First-principles data

Within SCAN+rVV10, AgAuCd4Ga2O8 (space group C2) (remark: doubtful: it includes the strain energy of another functional's geometry) is found to have a formation energy of -1.16 eV/atom.

Within mBEEF, neutral antisite arsenic on the aluminum sublattice (site 5 of 5) in Al5As3Sb2 (space group R3m) (40-atom cell) is found to have a computed widest gap near the Fermi level of 0.475 eV and a computed gap between filled and empty levels of 0.475 eV.

Experiment gives GeMgO3 (phase not stated) a formation enthalpy of -1208.3 kJ/mol, or -2.5046 eV/atom (298 K). Within PBEsol, GeMgO3 (space group Cm) is found to have a formation energy of -2.05 eV/atom.

A neutral yttrium self-interstitial in Sb6Y5Zr (space group C2/m) (36-atom cell) was studied in PBEsol, where its density of states within about 0.4 eV of the Fermi level equals 0.421 states/eV per atom.

When bulk NbTe2 (phase not stated) is measured, the band gap is 0 eV (metallic, no gap). A free-standing 2D crystal of NbTe2 (space group P6_3/mmc) (2 layers) was studied in rVV10, where its computed band gap equals 0.00 eV.

In the lab, AlCu2GaTe4 (alloy, I-42d) shows a band gap of 1.45 eV (nanostructure). Within r2SCAN+D4, AlCu2GaTe4 (space group I-42m) is found to have a computed widest gap near the Fermi level of 0.544 eV and a computed gap between filled and empty levels of 0.544 eV.

Within r2SCAN+D3(BJ), Ga4P3Sb (space group P6_3mc) (remark: doubtful: it includes the strain energy of another functional's geometry) is found to have an energy of mixing from GaP and GaSb in the P63mc structure of 43.76 meV/atom.

The (010) surface of Mn2GeO4 (space group Pbam) (9.3 Å film) was studied in r2SCAN (remark: not the ground state; doubtful: the result may have an error that comes from the set-up or the analysis), where its largest spin moment on one atom equals 4.325 μB.